Simulation summary

Al4 Ni3 Pt1 (space group #123)
functional: SevenNet-0 (machine-learned potential)
volume: 13 Å³ per atom

selenium (Se) (space group #12), 1.5 GPa
functional: DFT-LDA
volume: 22 Å³ per atom
measured: Se (P21/c) at ambient pressure: volume = 30.13 Å³/atom (diffraction)

Al6 As3 P1 Sb2 (space group #156)
functional: GGA-PBEsol
remark: doubtful: it includes the strain energy of another functional's geometry
formation energy: -0.2 eV per atom

SrSc2TiO6 (space group R32)
functional: GGA-PBE
remark: doubtful
hole mass (harmonic mean over directions): 1.684 m_e

titania (TiO2) (space group #137), 6 GPa
functional: GGA-PBEsol
remark: doubtful: it includes the strain energy of another functional's geometry
enthalpy relative to the fluorite structure: -115.1 meV/atom

Ge2 Hf1 Ti1 (space group #51)
functional: GGA-PBEsol
lattice constant a: 7.549 Å
lattice constant b: 3.790 Å
lattice constant c: 4.726 Å
density: 9.128 g/cm³
mean distance to the nearest neighbour: 2.676 Å
shortest distance from Ge to its first shell of neighbours: 2.676 Å

Nb3CN2 (space group P-3m1)
functional: GGA-PBEsol
volume: 11 Å³ per atom

Fe2 Mn1 Ni9 (space group #123), (110) biaxial strain, ε = +3%
functional: GGA-PBEsol
magnetic moment: 1.2 μB per atom

Al1 In4 N6 Sc1 (space group #156), 10 GPa
functional: PET-OMat-S (machine-learned potential)
lowest optical phonon at the zone centre (negative if imaginary): 45.46 cm⁻¹

Hf1 O5 W1 (space group #107)
functional: HSE06@PBE
calculated band gap: 3.3 eV

Al1 B3 N4 (space group #215), uniaxially strained by +4.5% along [111], zero transverse strain
functional: HSE06@PBE
calculated smallest direct gap: 4.872 eV

As1 K1 O4 Tl2 (space group #121)
functional: GGA-PBEsol
electron effective mass: 0.51 electron masses

O4 Ti1 V1 (space group #65), (100) biaxial strain, ε = +0.8%
functional: MACE-MPA-0 (machine-learned potential)
energy relative to the unstrained cell: 2.024 meV/atom
mean in-plane stress, positive in tension: 3.774 GPa

FeCoPtNi (space group Pmmm), -1% biaxial strain in the (001) plane
functional: DFT-LDA
magnetic moment: 1.3 μB per atom
measured: unstrained Fe0.25Co0.25Ni0.25Pt0.25 (alloy, Fm-3m): saturation moment per atom = 1.456 μB (50 K, isothermal magnetization curve)

rock-salt cesium fluoride (space group #225)
functional: r²SCAN
volume: 27 Å³ per atom
measured: volume = 27.11 Å³/atom (diffraction)

Au1 Bi3 Cu2 (space group #164)
functional: PET-OMat-S (machine-learned potential)
formation energy: 0.1 eV per atom

Cd1 Se1 Te5 Zn5 (space group #156), (11-20) biaxial strain, ε = +0.8%
functional: GGA-PBEsol
strain normal to the (11-20) plane: -0.641 %

Bi1 O2 Rb1 (space group #166)
functional: GW (G0W0 from PBE)
calculated band gap: 1.5 eV

Mg5SSe4 (space group R3m)
functional: DFT-LDA
electron effective mass: 0.18 electron masses

bismuth(III) telluride (Bi2Te3), sheet
functional: r2SCAN+D3(BJ)
ionization energy: 5.6 eV

Ba2 O6 Ti1 Zr1 (space group #123), uniaxially strained by -0.8% along [110]
functional: r²SCAN
mean transverse strain: 0.192 %

tungsten triselenide (WSe3) (space group #127), under biaxial strain of +1.5% in the (001) plane, other dimensions fixed
functional: GFN1-xTB (tight binding)
remark: doubtful: it relaxed to a cell whose proportions differ from the given one's by over 8%
calculated band gap: 0.6 eV

C1 N3 Zr4 (space group #47), keeping the Ti4CN3 lattice
functional: DFT-LDA
density of states within about 0.2 eV of the Fermi level: 0.249 states/eV per atom

Be1 Pb1 S1 Te1 (space group #160), uniaxially strained by +2.4% along [11-20]
functional: rev-vdW-DF2
lattice constant a: 3.380 Å
lattice constant c: 27.52 Å
density: 6.731 g/cm³
mean distance to the nearest neighbour: 2.365 Å
shortest distance from Pb to its first shell of neighbours: 2.818 Å
longest distance from Pb to its first shell of neighbours: 2.818 Å

Hf1 In2 O6 Sr1 (space group #155), 12 GPa
functional: GGA-PBEsol
calculated smallest direct gap: 2.763 eV

Nb1 O10 Ta3 (space group #25), uniaxially strained by +3% along [001]
functional: GGA-PBE
volume: 13 Å³ per atom

Mo1 N3 W2 (space group #139), 6 GPa
functional: DFT-LDA
calculated band gap: 0.0 eV

Cd2 Pb1 S2 Se1 (space group #156)
functional: DFT-LDA
formation energy: -0.5 eV per atom

Al (space group Fm-3m)
functional: GGA-PBE
density of states within about 0.2 eV of the Fermi level: 0.413 states/eV per atom
mean Fermi velocity: 14.57 10⁵ m/s
shear modulus (Hill average): 29.88 GPa
Young's modulus (Hill average): 79.45 GPa
elastic constant C11: 111.8 GPa
elastic constant C12: 60.68 GPa
measured: shear modulus = 26.2 GPa (fcc, 99.996 mass% purity), Young's modulus = 68.9 GPa (wire), C11 = 108 GPa (fcc), C12 = 61.3 GPa (fcc)

Al1 Ga1 O3 (space group #161), (0001) biaxial strain, ε = +1.2%
functional: SevenNet-l3i5 (machine-learned potential)
energy relative to the unstrained cell: 3.983 meV/atom
mean in-plane stress, positive in tension: 5.588 GPa

Al1 Ga1 In1 O6 Sc1 (space group #146), uniaxially strained by -1.5% along [0001]
functional: SevenNet-0+D3(BJ) (machine-learned potential)
volume: 11 Å³ per atom

C4 Ge1 Si5 (space group #160), 5 GPa
functional: PET-OMat-S (machine-learned potential)
volume: 12 Å³ per atom